{"formula": "orthorhombic Cu2ZnSiS4", "lab value": "a = 7.437, b = 6.4, c = 6.139 Å (single crystal, 296 K, single-crystal X-ray diffraction, on the paper's own axes)", "xc": "revPBE", "a-axis length [angstrom]": 7.447, "b-axis lattice constant [angstrom]": 6.528, "c-axis lattice parameter [angstrom]": 6.212}
{"formula": "SiS2-type BeCl2", "lab value": "a = 5.285, b = 9.807, c = 5.227 Å (diffraction, on the paper's own axes)", "xc": "PBE+D3", "a-axis length [angstrom]": 5.214, "b-axis lattice constant [angstrom]": 9.841, "c-axis lattice parameter [angstrom]": 5.195}
{"formula": "cubic Laves phase NbCr2", "lab value": "a = 6.99 Å (MgCu2 type)", "xc": "DFT-HSE06", "a-axis length [angstrom]": 6.870}
{"formula": "zinc blende MnS", "lab value": "a = 5.611 Å (sphalerite, 298 K, X-ray diffraction)", "xc": "PBE+D3", "remark": "D3 may have made this false", "a-axis length [angstrom]": 5.374}
{"formula": "bcc Fe", "lab value": "a = 2.94 Å (δ, bcc, high-temperature phase, above 1403 C)", "xc": "DFT-HSE06", "a-axis length [angstrom]": 2.911}
{"formula": "cubic Laves phase LuFe2", "lab value": "a = 7.218 Å (MgCu2 type)", "xc": "optB86b-vdW", "a-axis length [angstrom]": 7.059}
{"formula": "Ni2TiAl", "sg": "Fm-3m", "lab value": "a = 5.895 Å (Heusler, fully ordered, Guinier X-ray powder diffraction)", "xc": "DFT-r2SCAN", "a-axis length [angstrom]": 5.847}
{"formula": "thortveitite-type Mn2P2O7", "lab value": "a = 6.62, b = 8.578, c = 4.538 Å (powder, 296 K, X-ray diffraction, on the paper's own axes)", "xc": "revPBE", "a-axis length [angstrom]": 6.798, "b-axis lattice constant [angstrom]": 8.718, "c-axis lattice parameter [angstrom]": 4.645, "β [deg]": 103.66}
{"formula": "FeB-type LaSi", "lab value": "a = 8.38, b = 3.99, c = 6.02 Å (diffraction, on the paper's own axes)", "xc": "DFT (LDA)", "a-axis length [angstrom]": 8.308, "b-axis lattice constant [angstrom]": 3.929, "c-axis lattice parameter [angstrom]": 5.936}
{"formula": "CsCl-type ScCu", "lab value": "a = 3.256 Å (diffraction)", "xc": "DFT-HSE06", "a-axis length [angstrom]": 3.266}
{"formula": "RbClO3", "sg": "R3m", "lab value": "a = 6.092, c = 8.173 Å (KBrO3 type)", "xc": "r²SCANh", "a-axis length [angstrom]": 6.075, "c-axis lattice parameter [angstrom]": 8.092}
{"formula": "CrF2", "sg": "P2_1/c", "lab value": "a = 3.513, b = 4.713, c = 5.565 Å (293 K, powder XRD, on the paper's own axes)", "xc": "BLYP", "a-axis length [angstrom]": 3.773, "b-axis lattice constant [angstrom]": 4.792, "c-axis lattice parameter [angstrom]": 5.561, "β [deg]": 119.81}
{"formula": "Ca12Al14O33", "sg": "I-4", "xc": "DFT-r2SCAN", "a-axis length [angstrom]": 12.003, "c-axis lattice parameter [angstrom]": 11.904}
{"formula": "ZnAs2", "sg": "P2_1/c", "lab value": "a = 9.287, b = 7.691, c = 8.01 Å (X-ray diffraction, on the paper's own axes)", "xc": "vdW-DF2", "a-axis length [angstrom]": 9.714, "b-axis lattice constant [angstrom]": 8.029, "c-axis lattice parameter [angstrom]": 8.409, "β [deg]": 102.52}
{"formula": "BaMn2As2", "sg": "I4/mmm", "lab value": "a = 4.154, c = 13.415 Å (tetragonal ThCr2Si2-type, 10 K, neutron powder diffraction)", "xc": "optB88-vdW", "a-axis length [angstrom]": 4.083, "c-axis lattice parameter [angstrom]": 13.294}
{"formula": "GdVO4", "sg": "I41/amd", "lab value": "a = 7.211, c = 6.35 Å (zircon type, X-ray diffraction)", "xc": "LAK", "a-axis length [angstrom]": 7.255, "c-axis lattice parameter [angstrom]": 6.406}